| Crystal | Symmetry | System | lab value | Method | Remark | Result |
|---|---|---|---|---|---|---|
| BaCuO4 | P-1 | - | - | DFT-HSE06 | - | volume 14.5 Å³/atom |
| Ti2V3Cu | R-3m | - | - | DFT-HSE06 | - | formation energy 0.06 eV/atom |
| D022 VPt3 | I4/mmm | -0.75% uniaxial strain along [110] | unstrained VPt3 (phase not stated): ordered moment 1 μB (for V, 1.7 K, atomically ordered) | WC | - | density of states within about 0.2 eV of the Fermi level 0.927 states/eV per atom; mean Fermi velocity 3.123 10⁵ m/s; spin polarisation near the Fermi level 28.41 %; largest spin moment on one atom 0.575 μB |
| HfRe | Pm3̄m, no. 221 | - | - | vdW-DF3-opt2 | without LO-TO splitting | highest zone-center phonon frequency 170 cm-1 |
| Ba₂CrNbO₅S | I4mm, no. 107 | - | - | SevenNet-0 (machine-learned potential) | not the ground state | lowest optical phonon at the zone centre (negative if imaginary) 70.01 cm⁻¹ |
| Be3ZnSe4 | P-43m | - | - | WC | doubtful: it includes the strain energy of another functional's geometry | energy of mixing from ZnSe and BeSe in the F-43m structure 22.86 meV/atom |
| In3Ga3AlP7 | R3m | - | - | DFT-PBEsol | - | hole mass (harmonic mean over directions) 0.198 m_e; shear modulus (Hill average) 40.64 GPa; Young's modulus (Hill average) 103.4 GPa; elastic constant C11 135.1 GPa; elastic constant C12 47.15 GPa |
| AlIn₂N₄Sc | Amm2, no. 38 | - | - | DFT-PBEsol | - | lowest optical phonon at the zone centre (negative if imaginary) 86.43 cm⁻¹; mean electronic relative permittivity 6.796; long-wavelength refractive index (mean over directions) 2.607 |
| AlTe | C2/m, no. 12 | - | - | r2SCAN+rVV10 | doubtful: it includes the strain energy of another functional's geometry | formation energy -0.44 eV/atom |
| H₆Mg₂Sr | P3̄1m, no. 162 | -1.5% biaxial strain in the (11-20) plane | - | DFT-r2SCAN | - | energy relative to the unstrained cell 1.275 meV/atom; mean in-plane stress, positive in tension -1.066 GPa |
| Cu₂K₂S₄Th | C2/m, no. 12 | +0.5% biaxial strain in the (100) plane | unstrained Cu2K2S4Th (C2/m): band gap 2.17 eV (optical measurement) | DFT-HSE06 | - | theoretical smallest direct gap 2.003 eV |
| Hg₂SSeTe₂Zn₂ | Cmm2, no. 35 | - | - | PET-OMAD-S (machine-learned potential) | - | formation energy -0.33 eV/atom |
| MnNb₃Ta₂ | R3̄m, no. 166 | - | - | DFT-PBEsol | - | elastic constant C33 288.9 GPa; elastic constant C44 75.52 GPa; Poisson's ratio (Hill average) 0.346; longitudinal speed of sound in a polycrystal 5.113 km/s; transverse speed of sound in a polycrystal 2.483 km/s; elastic Debye temperature 324.1 K |
| Cs₂KNb₂O₈Y | P3m1, no. 156 | - | - | DFT (LDA) | doubtful: it includes the strain energy of another functional's geometry | formation energy -2.93 eV/atom |
| Al3N2P | P3m1 | - | - | DFT-HSE06 | - | theoretical band gap 0.00 eV |
| Cu₂S₂Se₂SnZn | C2, no. 5 | - | - | DFT-r2SCAN | - | volume 21.4 Å³/atom |
| Rb2O | P63/mmc | - | - | DFT-HSE06 | - | theoretical band gap 0.91 eV |
| Fe₄PdTi | F4̄3m, no. 216 | on the lattice of ZrFe4Pd | - | MS1 | doubtful | net magnetic moment 1.57 μB/atom |
| Ca₄S₄SeSr₂Te | C2, no. 5 | - | - | DD-RSH-CAM+SOC | - | theoretical band gap 3.39 eV |
| NiRh₄ | I4/m, no. 87 | at 10 GPa | - | MACE-MPA-0 (machine-learned potential) | without LO-TO splitting | highest zone-center phonon frequency 222 cm-1 |
| Ag₃Au₄InSr₄ | P1, no. 1 | - | - | DFT-PBEsol | - | formation energy -0.53 eV/atom |
| Bi₂Pd | Cmce, no. 64 | - | Bi2Pd (α, C2/m): density 11.65 g/cm³ (X-ray density) | DFT-r2SCAN | - | density 11.26 g/cm³; mean distance to the nearest neighbour 2.787 Å; lattice constant a 5.619 Å; lattice constant b 7.367 Å; lattice constant c 7.474 Å; mean distance from the Bi site to its 4 nearest neighbours 2.990 Å |
| B₂La₂NiPtRh₄ | I4/mmm, no. 139 | - | - | optB88-vdW | - | volume 15.6 Å³/atom |
| ordered Zn₀.₅Cd₀.₅O₂ | P2₁/c, no. 14 | - | - | r2SCAN+rVV10 | doubtful | mean electron effective mass 1.33 m_e |
| Ag₄CuSi | P4/mmm, no. 123 | - | - | DFT-PBEsol | - | formation energy 0.27 eV/atom |
| Hg4S2SeTe | Cm | - | - | MS0 | - | density of states within about 0.2 eV of the Fermi level 0.266 states/eV per atom |
| TiZn₃Zr₂ | P4/mmm, no. 123 | - | - | DFT-r2SCAN | - | volume 17.3 Å³/atom |
| AuGaSrZn | R3m, no. 160 | - | - | DFT-r2SCAN | - | density 7.395 g/cm³; mean distance to the nearest neighbour 2.785 Å; lattice constant a 4.448 Å; lattice constant c 16.50 Å; mean distance from the Au site to its 6 nearest neighbours 2.685 Å |
| Al₂AsGaP₂ | Imm2, no. 44 | - | - | LAK | - | formation energy -0.65 eV/atom |
| Cl₆K₃Sc | R3̄, no. 148 | +2.4% uniaxial strain along [0001], other dimensions held | - | DFT-HSE06 | - | theoretical smallest direct gap 5.858 eV; energy relative to the unstrained cell 1.272 meV/atom; uniaxial stress, positive in tension 0.540 GPa |
| Ca₃S₄Sb₂Te₂ | R3̄m, no. 166 | - | - | DFT-HSE06 | - | theoretical smallest direct gap 1.550 eV |
| ordered In₀.₅Al₀.₅N | P3m1, no. 156 | +1% biaxial strain in the (11-20) plane | In0.5Al0.5N (alloy, wurtzite, P63mc): optical gap 2.56 eV (film, sputtered on sapphire, degenerate n-type 10^20-10^21 cm-3, Burstein-Moss shifted) | DFT-HSE06 | - | theoretical band gap 1.95 eV |